Ba2 Bi1 Nb1 O6 (P4/mmm) was studied in GGA-PBE, where its mean atomic volume equals 16.4 A^3/atom. Within r2SCAN meta-GGA, C4 Hf5 Nb1 (P-3m1) (remark: doubtful: it includes the strain energy of another functional's geometry) is found to have a formation enthalpy of -0.81 eV/atom. Mg1 O1 (P42/mnm) (-2% [001] uniaxial strain) was studied in GGA-PBEsol, where its electron band mass equals 0.35 m₀. Bi1 Na1 O6 Ti2 (P4mm) (pressure: 4 GPa) was studied in GW (G0W0@PBE), where its calculated minimum vertical band gap equals 4.019 eV. In the lab, Na0.5Bi0.5TiO3 (alloy, R3c) at ambient pressure shows an optical gap of 3.03 eV (ceramic, direct-gap Tauc extrapolation, UV-visible Tauc plot). Within MACE-MPA-0 (machine-learned potential), Cs1 H2 O4 Sb1 (P21) (biaxially strained by -2.25% in the (001) plane) is found to have a strain energy of 2.691 meV/atom and a half-trace of the in-plane stress tensor (compression negative) of -1.067 GPa. SrSi2 (P4132) was studied in PBE+D3(BJ), where its mean atomic volume equals 22.6 A^3/atom. Experimentally, SrSi2 (P4132) has a volume of 23.04 Å³/atom (diffraction). Ga2 O8 Sc2 Si1 (C2/m) was studied in GGA-PBE (remark: doubtful: it includes the strain energy of another functional's geometry), where its formation enthalpy equals -2.57 eV/atom. Ba1 Sb2 (P21/m) (+2.4% [001] uniaxial strain) was studied in GGA-PBE, where its mean atomic volume equals 36.9 A^3/atom.